Simulation summary

| Formula | Space group | Case | Functional | Remark | Result | experiment |
|---|---|---|---|---|---|---|
| NiTi2 | Fm-3m | - | GGA-PBEsol | - | mean atomic volume 16.0 Å³ per atom | NiTi2 (Fd-3m): volume 15.11 Å³/atom (diffraction) |
| B3GaP4 | No. 215 | - | PBE+D3(BJ) | - | formation enthalpy -0.21 eV atom⁻¹ | - |
| BeP2SSc2 | No. 187 | - | r²SCAN | - | computed minimum direct band gap 1.475 eV | - |
| CMg2Na4S2 | No. 123 | - | r²SCAN | - | softest optical mode frequency at q = 0 (negative if unstable) 90.51 cm⁻¹ | - |
| ordered Ge0.75Sn0.25 | No. 115 | -1.2% uniaxial strain along [110] | GGA-PBE | - | mean atomic volume 26.8 Å³ per atom | - |
| AlGa5Sb6 | No. 21 | -4.5% biaxial strain in the (001) plane | GGA-PBE | - | strain-induced change in total energy 32.98 meV atom⁻¹; average in-plane normal stress (+ tensile, − compressive) -4.091 GPa | - |
| Al2Co6Mn3Sb | No. 164 | - | GGA-PBE | doubtful: the average over energy may be far from the value at the Fermi level itself, and can even change the other way | DOS spin polarization near EF 64.51 % | - |
| Cu2LaSi2 | No. 139 | +1.5% uniaxial strain along [110] | r²SCAN | - | DOS near EF (about ±0.2 eV) 0.277 states/eV per atom; strain-induced change in total energy 1.739 meV atom⁻¹; uniaxial stress (tension positive) 2.076 GPa | - |